DFT results

[r2SCAN] Sr-Ag-Zn compound SrAg5Zn (I-4m2, #119): resistivity from phonons at 300 K (in the basal plane) = 13.13 μΩ cm, resistivity from phonons at 300 K (along c) = 16.47 μΩ cm, electron-phonon coupling constant λ = 0.358, electrons' mean free path at 300 K = 12.11 nm
[r²SCAN+rVV10] Sn2PtSe6 (tin platinum selenide) (P-31m, #162), (0001) in-plane biaxial strain of +1.5%: energy relative to the unstrained cell = 4.777 meV/atom, mean in-plane stress, positive in tension = 1.998 GPa
[SG4] Ge3Si2C (P3m1, #156), (10-10) in-plane biaxial strain of +0.5%: density of states within about 0.2 eV of the Fermi level = 0.112 states/eV per atom, energy relative to the unstrained cell = 0.512 meV/atom, mean in-plane stress, positive in tension = 0.968 GPa
[r2SCAN] Ti-Pt-Ag compound Ti4PtAg (P4/mmm, #123): lattice constant a = 3.076 Å, lattice constant c = 10.52 Å, density = 8.246 g/cm³, mean distance to the nearest neighbour = 2.768 Å
[r2SCAN] Ag2B2SeTe3 (C2, #5): volume = 22.9 Å³ per atom
[HSE06] LaAuZn2Ga (I-4m2): calculated band gap = 0.00 eV
[r2SCAN] InGdPtGe2 (indium gadolinium platinum germanide) (I-4m2, #119): volume = 20.2 Å³ per atom
[r2SCAN] KNa3Cu2As2 (potassium sodium copper arsenide) (Pm, #6): volume = 22.6 Å³ per atom
[r²SCAN+rVV10] TaSn3S5Te2Se (Pm, #6): volume = 25.9 Å³ per atom
[r2SCAN] AuMnO2 (C2/m), on the lattice of AgMnO2 (remark: doubtful: the gap is so narrow that the bands may be crossed or inverted): calculated band gap = 0.07 eV
[r2SCAN] Sc6In3PN2 (C2/m, #12): mean distance from N to its 6 nearest neighbours = 2.262 Å, mean distance from P to its 6 nearest neighbours = 2.495 Å
[PET-OMat-S (machine-learned potential)] Nb3VNi8 (Immm): elastic Debye temperature = 356.7 K
[LDA] BS (P-3m1, #164), at the lattice parameters of BSe: lowest optical phonon at the zone centre (negative if imaginary) = 198.8 cm⁻¹
[r2SCAN] Hf4CN (I-4m2, #119): resistivity at 300 K = 28.8 μΩ cm
[PBEsol] L11 PtPd (R-3m): lattice constant a = 2.749 Å, lattice constant c = 13.50 Å, density = 17.00 g/cm³, mean distance to the nearest neighbour = 2.749 Å
[TM] Zn5Se2Te3 (I-4m2): mean electron mass = 0.11 electron masses
[HSE06] SrPb4Se5 (strontium lead selenide) (Immm, #71): volume = 29.7 Å³ per atom
[r²SCAN+rVV10] In2PbF4 (I4/mmm): calculated band gap = 0.95 eV
[rVV10] CSe (Pnma, #62), at p = 1.5 GPa: lowest optical phonon at the zone centre (negative if imaginary) = -69.53 cm⁻¹
[r²SCAN+rVV10+SOC] La-Ni-Al compound LaNiAl (P-62m, #189): volume = 19.8 Å³ per atom
[PET-OMat-S (machine-learned potential)] Ta-Cu-Ni compound TaCuNi (P6_3/mmc, #194) (remark: without LO-TO splitting): top optical phonon = 229 cm⁻¹
[WC] TlAsS2 (R3m): volume = 22.1 Å³ per atom [experimental value: TlAsS2 (P21/c): volume = 25.65 Å³/atom (diffraction)]
[r²SCAN+rVV10] ZrMoS2Te2 (P-6m2, #187): energy of formation = -0.99 eV per atom
[PBEsol] InGa2Al3As6 (P3m1): lowest optical phonon at the zone centre (negative if imaginary) = 33.18 cm⁻¹
[SevenNet-0 (machine-learned potential)] Ta-Ag-Pt-Pd compound TaAgPtPd (I-4m2, #119) (remark: without LO-TO splitting): top optical phonon = 187 cm⁻¹
[r2SCAN] Ba-Mg-Ag-Zn compound BaMg2AgZn (I4mm, #107) (remark: without LO-TO splitting): top optical phonon = 219 cm⁻¹
[HSE06] Na2RbRhCl6 (sodium rubidium rhodium chloride) (R3, #146): energy of formation = -1.52 eV per atom
[r2SCAN] Si5C (Cm, #8): density of states within about 0.4 eV of the Fermi level = 0.087 states/eV per atom
[r2SCAN] CaMnRhP2 (calcium manganese rhodium phosphide) (I-4m2, #119): lattice constant a = 3.954 Å, lattice constant c = 9.866 Å, density = 5.596 g/cm³, mean distance to the nearest neighbour = 2.445 Å, shortest distance from Mn to its first shell of neighbours = 2.282 Å, longest distance from Mn to its first shell of neighbours = 2.282 Å
[r²SCAN+D3(BJ)] Hf2TiS2Se4 (P3m1), -4.5% biaxial strain in the (0001) plane: lattice constant a = 3.482 Å, lattice constant c = 18.48 Å, density = 6.720 g/cm³, mean distance to the nearest neighbour = 2.552 Å, shortest distance from S to its first shell of neighbours = 2.508 Å, longest distance from S to its first shell of neighbours = 2.510 Å
[r2SCAN] Ru-Rh-Pt compound RuRh2Pt (I-4m2, #119), +1% uniaxial deformation along [001]: volume = 14.1 Å³ per atom
[r2SCAN] TiSi2C3 (P3m1, #156), (10-10) in-plane biaxial strain of -0.5% (remark: without LO-TO splitting): top optical phonon = 844 cm⁻¹